{"compound": "L12 lanthanum tristannide", "space_group": "Pm-3m", "measured": "volume = 27.34 Å³/atom (diffraction)", "method": "r²SCAN", "volume per atom [Å³/atom]": 27.5}
{"compound": "trigonal AlIn2NSb2", "space_group": "P3m1", "method": "MACE-MPA-0 (machine-learned potential)", "volume per atom [Å³/atom]": 26.6}
{"compound": "hexagonal InHgNi3", "space_group": "P6_3/mmc", "method": "PBE", "volume per atom [Å³/atom]": 15.4}
{"compound": "normal spinel manganese gallate", "method": "PET-OMat-S (machine-learned potential)", "volume per atom [Å³/atom]": 11.3}
{"compound": "rhombohedral Ti4Zr3N7", "space_group": "R3m", "system": "+1.5% uniaxial deformation along [0001]", "method": "PBE", "volume per atom [Å³/atom]": 10.8}
{"compound": "rhombohedral sodium lanthanum oxide (NaLaO2)", "space_group": "R-3m", "method": "PET-OMat-S (machine-learned potential)", "volume per atom [Å³/atom]": 16.5}
{"compound": "Sr2FeMoO6", "space_group": "Fm-3m", "system": "at 2 GPa", "measured": "Sr2FeMoO6 (I4/mmm) at ambient pressure: volume = 12.28 Å³/atom (diffraction)", "method": "PET-OMat-S (machine-learned potential)", "volume per atom [Å³/atom]": 12.4}
{"compound": "Cu9InSn2", "space_group": "P2", "method": "PBEsol", "volume per atom [Å³/atom]": 13.9}
{"compound": "BaCaF2Cl2", "space_group": "P4mm", "system": "-0.8% uniaxial strain along [001]", "method": "LDA", "volume per atom [Å³/atom]": 18.7}
{"compound": "rutile-type calcium bromide", "measured": "CaBr2 (Pnnm): volume = 32.74 Å³/atom (diffraction)", "method": "PBE", "volume per atom [Å³/atom]": 34.5}
{"compound": "NiAs-type MnSb", "space_group": "P63/mmc", "measured": "volume = 21.42 Å³/atom (diffraction)", "method": "PBEsol", "volume per atom [Å³/atom]": 18.8}
{"compound": "cubic SnKCsCl6", "space_group": "F-43m", "system": "-0.8% uniaxial deformation along [001]", "method": "rev-vdW-DF2", "volume per atom [Å³/atom]": 29.6}